Simulation summary

Crystal & Symmetry & Case & Theory & Remark & Result & observed \\
\hline
Zn5Mg2O7 & R3m & - & HSE06 & - & calculated widest DOS gap near the Fermi level EF 2.801 eV; calculated energy gap between occupied and unoccupied states 2.801 eV & - \\
SnHfS4 & P3m1 & Cl-for-S substitution (ClS) (site 1 of 4), 1 out of 16 & LDA & - & calculated widest DOS gap near the Fermi level EF 0.812 eV; calculated energy gap between occupied and unoccupied states 0.000 eV & - \\
ZrHfSr2O6 & Pmna & neutral Zr vacancy (VZr), 40-atom simulation cell & PBEsol & doubtful & calculated widest DOS gap near the Fermi level EF 4.186 eV & - \\
Mg2Hg2SeTe3 & Pmm2 & Sb substituting for Te (site 2 of 2), 16.7% Sb & HSE06 & - & calculated widest DOS gap near the Fermi level EF 0.536 eV; calculated energy gap between occupied and unoccupied states 0.000 eV & - \\
ordered Ge1.5Si1.5N4 & Imm2 & neutral N vacancy (VN) (site 3 of 4), 28-atom simulation cell & HSE03 & - & calculated widest DOS gap near the Fermi level EF 0.816 eV; calculated energy gap between occupied and unoccupied states 0.000 eV & - \\
AgNa3O & R-3m & Cd-for-Ag substitution (CdAg), 1 out of 7 & PBEsol & - & calculated widest DOS gap near the Fermi level EF 0.278 eV; calculated energy gap between occupied and unoccupied states 0.000 eV & - \\
InGa3Se2S2 & P3m1 & Pb substituting for Ga (next to 1 In and 3 Se), 1 in 12 & HSEsol & doubtful & calculated widest DOS gap near the Fermi level EF 0.563 eV; total magnetic moment per cell 0.496 Bohr magnetons; highest spin magnetic moment among all atomic sites 0.087 Bohr magnetons & - \\
ZnCdMg4O6 & P2/m & neutral O vacancy (VO) (site 3 of 4), 24-atom simulation cell & LDA & - & calculated widest DOS gap near the Fermi level EF 0.897 eV; calculated energy gap between occupied and unoccupied states 0.342 eV & - \\
Zr3Ge3N8 & R3 & Sb substituting for Zr, 1 in 6 & PBE & doubtful: the moment doesn't fit the electron count, so bands are partly filled on this k-mesh & calculated widest DOS gap near the Fermi level EF 0.934 eV; calculated energy gap between occupied and unoccupied states 0.000 eV & - \\
TiSrO3 & P4/mmm & vanadium-for-Ti substitution, doped with 25% vanadium and biaxially strained by +1.5% in the (001) plane & HSEsol & doubtful & calculated widest DOS gap near the Fermi level EF 1.831 eV & undoped TiSrO3 (perovskite): band gap 3.2 eV (indirect, approximate) \\
Ca2NF & R-3m & neutral N vacancy, 28-atom cell & LDA & - & calculated widest DOS gap near the Fermi level EF 0.712 eV; calculated energy gap between occupied and unoccupied states 0.123 eV & - \\
ordered Sb2Se1.5Te1.5 & P-1 & neutral Se vacancy (VSe) (3-fold site), 30-atom simulation cell & HSE06@PBE & - & calculated widest DOS gap near the Fermi level EF 0.366 eV; calculated energy gap between occupied and unoccupied states 0.366 eV & undoped Sb2Se1.5Te1.5 (alloy): optical gap 0.09 eV (optical properties) \\
gamma-P3N5 & Imm2 & - & HSE06@PBE & - & calculated widest DOS gap near the Fermi level EF 4.113 eV; calculated energy gap between occupied and unoccupied states 4.113 eV & P3N5 (amorphous): optical gap 5.1 eV (film, approximate value) \\
MnCr2O4 & I41md & - & vdW-DF-cx & - & calculated widest DOS gap near the Fermi level EF 1.118 eV; calculated energy gap between occupied and unoccupied states 1.118 eV & MnCr2O4 (Fd-3m): band gap 2.5 eV (single crystal, 10 K, optical conductivity onset from reflectivity) \\
Zn3SSeTe & P3m1 & +0.75% biaxial strain in the (0001) plane, indexed on the ordered cell & PBE & - & calculated widest DOS gap near the Fermi level EF 0.337 eV; calculated energy gap between occupied and unoccupied states 0.337 eV & - \\
Sn2CdMgO6 & R3 & neutral Sn vacancy (VSn) (site 2 of 2), 40-atom simulation cell & PBEsol & - & calculated widest DOS gap near the Fermi level EF 1.546 eV; calculated energy gap between occupied and unoccupied states 0.000 eV & - \\
YGe2NbO8 & I-4 & In-for-Ge substitution (InGe) (site 1 of 2), 1 out of 4 & LDA & - & calculated widest DOS gap near the Fermi level EF 2.867 eV; calculated energy gap between occupied and unoccupied states 0.000 eV & - \\
Sn2GeSeTe2 & P3m1 & - & revTPSS & - & calculated widest DOS gap near the Fermi level EF 0.238 eV; calculated energy gap between occupied and unoccupied states 0.238 eV & - \\
CuAu-ordered Ga0.5Al0.5N & - & neutral Ga antisite on the Al site (GaAl), 32-atom simulation cell & AM05 & - & calculated widest DOS gap near the Fermi level EF 2.860 eV; calculated energy gap between occupied and unoccupied states 2.860 eV & - \\
Al4GaAs3Sb2 & Cm & In-for-Al substitution (InAl) (next to 3 As and 1 Sb), 1 out of 12 & PBE0@PBE & - & calculated widest DOS gap near the Fermi level EF 2.079 eV; calculated energy gap between occupied and unoccupied states 2.079 eV & - \\
ordered GaSe0.75S0.25 & P3m1 & -2.4% biaxial strain in the (0001) plane & HSE06@PBE & - & calculated widest DOS gap near the Fermi level EF 2.066 eV; calculated energy gap between occupied and unoccupied states 2.066 eV & - \\
GaAlAsSb & P3m1 & neutral Ga-on-Al antisite, 36-atom cell & HSE06 & - & calculated widest DOS gap near the Fermi level EF 0.971 eV; calculated energy gap between occupied and unoccupied states 0.971 eV & - \\
MoSe2 & P63/mmc & under -2% of biaxial strain in the (0001) plane & GFN1-xTB (tight binding) & - & calculated widest DOS gap near the Fermi level EF 0.985 eV; calculated energy gap between occupied and unoccupied states 0.985 eV & unstrained MoSe2 (layer-type, P63/mmc): band gap 1.1 eV \\
TlI & Fm-3m & neutral I vacancy, 32-atom cell & PBE & - & calculated widest DOS gap near the Fermi level EF 1.667 eV; calculated energy gap between occupied and unoccupied states 0.000 eV & undoped TlI (Cmcm): band gap 2.79 eV \\
Al3P2As & P3m1 & - & HSEsol & - & calculated widest DOS gap near the Fermi level EF 1.976 eV; calculated energy gap between occupied and unoccupied states 1.976 eV & - \\
Zn2MgO3 & Pmm2 & - & HSE06 & - & calculated widest DOS gap near the Fermi level EF 3.062 eV; calculated energy gap between occupied and unoccupied states 3.062 eV & Zn2MgO3 (alloy, P63mc): band gap 3.99 eV (film, optical transmission) \\
pyrophanite (MnTiO3) & R-3 & neutral Ti-on-Mn antisite, 40-atom cell & mBJ & doubtful & calculated widest DOS gap near the Fermi level EF 0.745 eV & - \\
ordered In0.5Ga0.5P & P3m1 & neutral In vacancy (VIn) (site 1 of 2), 32-atom simulation cell & HSE06+D3(BJ) & - & calculated widest DOS gap near the Fermi level EF 1.444 eV; calculated energy gap between occupied and unoccupied states 0.000 eV & undoped In0.5Ga0.5P (phase not stated): band gap 1.8 eV \\
Y2PdNiBi2 & R3m & neutral Ni-on-Pd antisite, 24-atom cell & LAK & - & calculated widest DOS gap near the Fermi level EF 0.314 eV; calculated energy gap between occupied and unoccupied states 0.314 eV & - \\
PtRb2Cl4 & P4/mmm & Bi-for-Pt substitution (BiPt), 1 out of 4 & HSEsol & - & calculated widest DOS gap near the Fermi level EF 1.745 eV; calculated energy gap between occupied and unoccupied states 1.745 eV; total magnetic moment per cell 1 Bohr magnetons; highest spin magnetic moment among all atomic sites 0.567 Bohr magnetons & - \\
TeSe5 & P1 & neutral Se antisite on the Te site (SeTe), 30-atom simulation cell & PBE & - & calculated widest DOS gap near the Fermi level EF 0.674 eV; calculated energy gap between occupied and unoccupied states 0.674 eV & - \\
Ga2Al3AsSb4 & Cm & neutral As-on-Al antisite (site 2 of 3), 30-atom cell & HSE06@PBE & - & calculated widest DOS gap near the Fermi level EF 1.200 eV; calculated energy gap between occupied and unoccupied states 1.200 eV & - \\